1. NaHf4SiSb2 (I4/mcm), (110) surface: r2SCAN γ_surf 0.64 J/m^2
2. Lu2S3 (Pnma): HSE06 computed band gap 1.48 eV; vs experimental value: Lu2S3 (R-3c): band gap = 3.44 eV (295 K, optical absorption edge)